Computed values

the platinum nickel germanide PtNi3Ge4 (Pmc21) was studied in WC, where its cell volume per atom equals 14.1 Å^3/atom.

As measured, unstrained CdTe (F-43m) has a volume of 34.01 Å³/atom (diffraction). Within PET-OMat-S (machine-learned potential), rock-salt CdTe (Fm-3m) (-0.75% uniaxial strain along [110]) is found to have a cell volume per atom of 28.8 Å^3/atom.